rhombohedral Fe2O3 [No. 167] by CHGNet 0.3.0 (machine-learned potential) → volume per atom 10.7 Å^3/atom [lab value: volume = 10.04 Å³/atom (diffraction)]
SnGe9 [Imm2], at 6 GPa by GFN1-xTB (tight binding) → volume per atom 23.2 Å^3/atom
Fe2IrPd [P4/mmm], +1.6% biaxial strain in the (001) plane by PET-OMat-S (machine-learned potential) → volume per atom 13.7 Å^3/atom
ZnGePAs [R3m] by LDA → volume per atom 20.7 Å^3/atom
body-centered cubic Li by PET-OMAD-S (machine-learned potential) → volume per atom 20.2 Å^3/atom [lab value: volume = 21.63 Å³/atom (293 K, diffraction)]
CaHgCl3 [R3c] by r2SCAN → volume per atom 28.6 Å^3/atom
orthorhombic FeCoPtNi [No. 47] by PBE → volume per atom 12.5 Å^3/atom
trigonal InAlN2 [No. 156], +4.5% (0001) biaxial strain by PBEsol → volume per atom 13.6 Å^3/atom
tetragonal Ga3As2Sb [No. 119] by PET-OMat-S (machine-learned potential) → volume per atom 25.8 Å^3/atom
cubic NbMo [No. 221] by AM05 → volume per atom 16.2 Å^3/atom
monoclinic InAl3Se6 [No. 8] by MACE-MPA-0 (machine-learned potential) → volume per atom 24.2 Å^3/atom
monoclinic GeSiO4 [No. 5], -0.8% (001) biaxial strain by SevenNet-l3i5 (machine-learned potential) → volume per atom 16.0 Å^3/atom
VO2(B) [C2/m], -3% uniaxial strain along [100] by PBEsol → volume per atom 11.0 Å^3/atom [lab value: unstrained VO2 (C2/m): volume = 11.42 Å³/atom (diffraction)]
HfNiSi4 [Amm2], at 4 GPa by PW91 → volume per atom 14.3 Å^3/atom
orthorhombic SnPbSi2O8 [No. 47] by PBE → volume per atom 11.0 Å^3/atom
rhombohedral TiZr2Al [No. 166], under uniaxial strain of -1.6% in the [11-20] direction by PBE → volume per atom 19.9 Å^3/atom
orthorhombic Sn2Si3 [No. 44], -0.5% (100) biaxial strain by MACE-MPA-0 (machine-learned potential) → volume per atom 25.7 Å^3/atom
cubic SiO2 [No. 227], pressurized to 4.5 GPa by rev-vdW-DF2 → volume per atom 16.8 Å^3/atom [lab value: SiO2 (Fd-3m) at ambient pressure: volume = 15.04 Å³/atom (diffraction)]
orthorhombic HfZr3O8 [No. 38] by PBE → volume per atom 11.5 Å^3/atom
rhombohedral InGaAl2P4 [No. 160], -1% (0001) biaxial strain by GFN1-xTB (tight binding) → volume per atom 22.4 Å^3/atom
PbGe [I-4m2] by r2SCAN → volume per atom 25.6 Å^3/atom
tetragonal TaNbO5 [No. 107] by PET-OMat-S+D3(BJ) (machine-learned potential) → volume per atom 19.3 Å^3/atom
orthorhombic Pb2ZrSnO6 [No. 38], -0.75% (100) biaxial strain by PBEsol → volume per atom 13.9 Å^3/atom
parascandolaite (KMgF3), under uniaxial strain of -1.5% in the [110] direction by PBE+D4 → volume per atom 13.3 Å^3/atom [lab value: unstrained KMgF3 (Pm-3m): volume = 12.70 Å³/atom (diffraction)]